Computed values

La2C2O [C2/c] by SevenNet-l3i5 (machine-learned potential) → bulk elastic modulus 94 GPa
Fe13Si2 [No. 2], Sn-on-Si substitution (Sn_Si), 1 in 4 by GGA-PBEsol (remark: doubtful: it relaxed to a cell whose proportions differ from the given one's by over 8%) → density of electronic states g(E) within roughly 0.4 eV on either side of the Fermi level 0.867 states/eV per atom, spin polarisation near the Fermi level 16.11 %, net μ_spin per cell 51.46 μB, highest spin moment of any atom 2.366 μB
AlTaZrC [No. 44] by DFT-LDA (remark: doubtful: it includes the strain energy of another functional's geometry) → heat of formation -0.66 eV/atom
Hg3BeS4(100) surface [No. 121], 5.6 Å film by HSE → VBM depth below vacuum 6.76 eV
TaSn3SSe7 [P3m1], Nb substituting for Ta, 1 in 4 by OFR2 → density of electronic states g(E) within roughly 0.4 eV on either side of the Fermi level 0.207 states/eV per atom
CrCuBaTe3 [No. 11] by PBEsol+DMFT → calculated bandgap 0.26 eV
Co3RuTa2 [No. 194], neutral Ru vacancy (V_Ru), 36-atom cell by PBEsol+DMFT → maximum long-time d-shell magnetic moment in the paramagnetic phase 0.387 μB, largest instantaneous d-shell moment m_inst 1.521 μB
Sn2Ca6O [No. 164], neutral Ca vacancy (V_Ca), 27-atom cell by HSE → calculated largest energy gap near the Fermi level 0.398 eV, calculated E_LUMO − E_HOMO 0.000 eV
Fe2YbGe2(100) surface [No. 139], 5.8 Å film by HISS (remark: doubtful) → electron work function 3.88 eV
ZnPdRhY [No. 216] by SevenNet-l3i5 (machine-learned potential) (remark: without LO-TO splitting) → highest Γ-point phonon frequency 186 cm-1
Bi2AuY [No. 123], In-on-Bi substitution (In_Bi), 1 in 16 by GGA-PBEsol → substitution energy E_sub -0.09 eV
RhRu15 [No. 38], neutral Ru vacancy (V_Ru) (site 1 of 11), 48-atom cell by GGA-PBEsol → density of electronic states g(E) within roughly 0.4 eV on either side of the Fermi level 0.851 states/eV per atom
ordered W0.5Mo0.5Se0.125S0.125Te1.75 [No. 1] by r2SCAN+rVV10 → mh* (harmonic average over directions) 1.829 mₑ, formation energy referenced to the Cm phases of W2Mo2SeTe7 and W2Mo2STe7 -0.517 meV atom⁻¹
ordered LiSr0.5Ca0.5MgSiN3 [No. 5] by HSE → heat of formation -1.08 eV/atom
SnGd2S5 [No. 55] by GGA-PBEsol → unit-cell parameter a 7.644 Å, cell length b 11.25 Å, unit cell dimension c 3.804 Å; vs measured: a = 7.733, b = 11.29, c = 3.822 Å (single crystal, 293 K, single-crystal X-ray diffraction, on the paper's own axes)
YCu2As2 [P-3m1], neutral Y vacancy, 30-atom cell, from the pure elements by r2SCAN+rVV10 → ΔEf 5.40 eV
RuTaTi4 [No. 12] by MACE-MPA-0 (machine-learned potential) → average volume per atom 16.2 Å³/atom
In6Ti5(001) surface [No. 71], 19.8 Å film by HSE → density of electronic states g(E) within roughly 0.2 eV on either side of the Fermi level 0.504 states/eV per atom
ZrTi2SiO8 [Cmmm], (100) surface, 9.5 Å film by HSE → specific surface energy 1.05 J/m^2
Sn2AsSe2 [No. 12] by rev-vdW-DF2 → unit-cell parameter a 6.895 Å, cell length b 3.979 Å, unit cell dimension c 9.556 Å, D_calc 6.138 g/cm^3, mean nearest-neighbour distance 2.789 Å, As–neighbour distance averaged over the 6 closest atoms 2.866 Å
SnHgS2 [P-1], (100) surface, 7.5 Å film by HISS → density of electronic states g(E) within roughly 0.2 eV on either side of the Fermi level 0.217 states/eV per atom
In2Te, (110)-oriented film, about 12 Å thick, with Au for the outermost In by GGA-PBEsol → electron work function 4.32 eV
GaZnNO [No. 29], Ge-on-Ga substitution (Ge_Ga), 1 in 8 by GGA-PBEsol (remark: doubtful) → substitution energy E_sub 1.29 eV
Ba2S [No. 129], neutral N at an interstitial site (N_i), 24-atom cell, Ba-rich by HSE (remark: doubtful: it includes the strain energy of another functional's geometry) → ΔEf -1.15 eV
CoNi2 [P-3m1], (0001) surface, 6.0 Å film by rVV10 (remark: doubtful: it includes the strain energy of another functional's geometry) → specific surface energy 2.00 J/m^2
Al2InAs3 [No. 1], Ga-on-In substitution (Ga_In) (site 2 of 2), 1 in 4 by mBJ → calculated largest energy gap near the Fermi level 1.771 eV, calculated E_LUMO − E_HOMO 1.771 eV
V2AlTiC4 [No. 2], neutral vanadium vacancy (Vac_V), 32-atom cell by mTASK → density of electronic states g(E) within roughly 0.4 eV on either side of the Fermi level 0.231 states/eV per atom
Ti2Pd5 [C2/c], (001) surface, 10.6 Å film by r2SCAN-L → density of electronic states g(E) within roughly 0.2 eV on either side of the Fermi level 0.719 states/eV per atom
Cs2NaFeCl6 double perovskite [Fm-3m], (110) surface, 7.3 Å film by r²SCAN → specific surface energy 0.23 J/m^2
Ag5Pt2Ni [No. 65] by r²SCAN → bulk elastic modulus 140 GPa
PbGeI4 [No. 12], nanosheet, 1 layer by DFT-LDA → electron affinity χ 4.22 eV
scheelite-type yttrium vanadate, neutral vanadium vacancy (Vac_V), 24-atom cell, from the pure elements by OFR2 (remark: doubtful: it includes the strain energy of another functional's geometry) → ΔEf 15.59 eV